Computed values

Mn2FePtNi2 in P4mm, (110) surface, 5.8 Å film / HSE06 (remark: doubtful: it includes the strain energy of another functional's geometry) / specific surface energy 1.76 J/m2
GaAl2P2Sb in Cm / MACE-MPA-0 (machine-learned potential) (remark: without LO-TO splitting) / top zone-centre optical mode 414 cm-1
cubic Ti3In in Pm-3m, Ti_In^0, supercell of 32 atoms / MS-B86bl / DOS near EF (about ±0.4 eV) 1.285 states/eV per atom
MgHf4N5, (001)-oriented film, film thickness ~9 Å, {100}-oriented with respect to the parent cubic axes, Cd in place of the outermost Mg / TASK / calculated Eg 0.00 eV
tetragonal Cu5Al11 in P4mm / MS2 / DOS near EF (about ±0.4 eV) 0.331 states/eV per atom
cubic HfAg3S4 in P-43m, V_S^0, pure-element reservoirs, 32-atom supercell / r2SCAN / E_form 1.57 eV
SrAu2SnSe4 in I222, (010) surface, 11.8 Å film / HSE12s / IP 5.49 eV
orthorhombic VAu3 in Pmmn, W_V, 1 out of 8 / PBEsol / a 4.652 Å / lattice constant b 5.833 Å / unit-cell edge length c 4.812 Å / average bond length at the dopant site (12 nearest neighbors) 2.837 Å / volume change per atom 0.160 %
Ga5NP2As2 in Imm2, neutral P vacancy, 30-atom cell, from the pure elements / LDA (remark: doubtful: it includes the strain energy of another functional's geometry) / E_form 3.13 eV
hexagonal La2PdNiSb2 in P-6m2 / vdW-DF2 (remark: doubtful: it includes the strain energy of another functional's geometry) / heat of formation -0.88 eV/atom
monoclinic Hf4Zr3N7 in C2/m, V_N^0 (site 4 of 4), pure-element reservoirs, 42-atom supercell / PBEsol / E_form 3.44 eV
(1 0 1) tetragonal Ta5Nb4Pd surface in P4/mmm, 12.8 Å thick / HSE06 / DOS near EF (about ±0.2 eV) 0.731 states/eV per atom
rhombohedral Rh4NiSi2 in R-3m, Al_Si, 1 out of 8 / PBEsol / a 4.033 Å / unit-cell edge length c 19.71 Å / average bond length at the dopant site (8 nearest neighbors) 2.521 Å / volume change per atom 0.691 %
hexagonal Ta5CN4 in P-6m2 / r²SCAN+SOC / DOS near EF (about ±0.4 eV) 0.291 states/eV per atom
(1 1 0) cubic WMnFeAl surface in F-43m, 6.2 Å thick / SOGGA / DOS near EF (about ±0.2 eV) 0.941 states/eV per atom / degree of spin polarisation around EF -15.54 % / maximum spin magnetic moment on a single atom 2.340 Bohr magnetons
Ca2Ag, (10-10)-oriented film, approx. thickness 7 Å, Mg instead of the outermost Ca / HSE06 / calculated Eg 0.00 eV
tetragonal CaMg14Hf in P4/mmm, V_Mg^0 (site 2 of 5), supercell of 32 atoms / r2SCAN / DOS near EF (about ±0.4 eV) 0.549 states/eV per atom
(0 0 1) monoclinic Au2CuSn4 surface in C2/m, 5.9 Å thick / rev-vdW-DF2 / WF 4.37 eV
CdSnO3 in P21/m, Bi substituting for Sn, 1 in 6 / HSE06 (remark: doubtful) / calculated largest energy gap near the Fermi level 0.656 eV [expt.: undoped CdSnO3 (Pnma): band gap = 3.0 eV (powder)]
(0 0 1) orthorhombic V11Fe surface in Immm, 18.6 Å thick / r2SCAN / WF 4.87 eV
Hf2Nb3TiC6 in C2/m, (100) surface, 4.8 Å film / PBEsol / WF 3.65 eV
hexagonal CmCl3 in P63/m / PBEsol+U / maximum spin magnetic moment on a single atom 6.772 Bohr magnetons
rhombohedral RbLi2SbBr6 in R-3 / PBEsol / wavenumber of the lowest-lying optical phonon at the Brillouin zone centre (negative if imaginary) 39.64 cm-1
Ba2Pt2In in C2/c / BEEF-vdW / DOS near EF (about ±0.2 eV) 0.446 states/eV per atom
(1 1 0) cubic Fr2TlRhF6 surface in Fm-3m, 9.8 Å thick / r2SCAN / specific surface energy 0.33 J/m2
monoclinic LiH3O2 in C2/m, V_H^0 (site 1 of 2), pure-element reservoirs, 48-atom supercell / r²SCAN+D4 (remark: doubtful: it includes the strain energy of another functional's geometry) / E_form 3.08 eV
monoclinic Bi2InS4I in C2/m / r2SCAN / harmonic average of the effective mass of holes over crystal directions 0.786 m_e
Co2Cu2Al3 in Cm, neutral Co-on-Al antisite (next to 2 Al, 5 Co and 3 Cu), 35-atom cell / PBEsol / DOS near EF (about ±0.4 eV) 0.631 states/eV per atom / degree of spin polarisation around EF -40.26 % / total spin magnetic moment of the cell 9.61 Bohr magnetons / maximum spin magnetic moment on a single atom 1.527 Bohr magnetons
(0 1 0) triclinic Ta3W2Mo2 surface in P-1, 6.0 Å thick / r²SCAN+SOC (remark: doubtful: a label or description may not fit the structure that was computed) / WF 4.42 eV
TbCuAs2 in P4/nmm / PBEsol / a 3.881 Å / unit-cell edge length c 9.517 Å [expt.: a = 3.901 Å (powder X-ray diffraction)]
tetragonal CaAg2Ga2 in P4/nmm, N_i^0, pure-element reservoirs, 30-atom supercell / r²SCAN+SOC (remark: doubtful: it includes the strain energy of another functional's geometry) / E_form 0.36 eV
(0 1 0) orthorhombic AgTlS surface in Pnma, 8.7 Å thick / HSE06 / conduction band minimum below the vacuum level 3.52 eV